DFT results

MgZn$_{3}$Zr$_{4}$Rh$_{4}$ (#107), -1.6% [001] uniaxial strain by r2SCAN -> mean atomic volume 17 Å³ per atom
Sc$_{2}$Al$_{3}$AgSe$_{8}$ (#44) by PET-MAD-S 1.6 (machine-learned potential) -> mean atomic volume 23 Å³ per atom
Mo$_{3}$Bi (#223) by r²SCAN+rVV10 -> mean atomic volume 17 Å³ per atom
CsKRb2Te2 (P-3m1) by r2SCAN -> mean atomic volume 43 Å³ per atom
YLuSi$_{2}$O$_{7}$ (#5) by PBEsol -> mean atomic volume 13 Å³ per atom
orthorhombic perovskite potassium niobate, (010)-plane biaxial strain: +0.8% by optB88-vdW -> mean atomic volume 13 Å³ per atom [expt.: unstrained KNbO3 (Amm2): volume 12.94 Å³/atom (diffraction)]
Mg$_{3}$ZnS$_{4}$ (#123) by LAK -> mean atomic volume 17 Å³ per atom
Ca$_{2}$C (#225) by LDA -> mean atomic volume 19 Å³ per atom
HfMo$_{2}$N$_{2}$ (#71) by PET-MAD-S 1.6 (machine-learned potential) -> mean atomic volume 12 Å³ per atom
Hf$_{2}$MoIn (#123) by r²SCAN-L -> mean atomic volume 20 Å³ per atom
NiAs-type BaO (P63/mmc), +1.2% uniaxial strain along [1-100] by WC -> mean atomic volume 20 Å³ per atom
Ba$_{2}$InAl$_{3}$ (#8) by HSE06 -> mean atomic volume 28 Å³ per atom
PdAgO$_{2}$ (#47), (001)-plane biaxial strain: +1% by MACE-MPA-0 (machine-learned potential) -> mean atomic volume 14 Å³ per atom
Ta2Nb2AsBi3 (Pmm2) by PBEsol -> mean atomic volume 21 Å³ per atom
MnNi$_{5}$P (#123) by PBEsol -> mean atomic volume 11 Å³ per atom
BaSr$_{2}$ZnSi$_{2}$O$_{8}$ (#164) by PBEsol -> mean atomic volume 13 Å³ per atom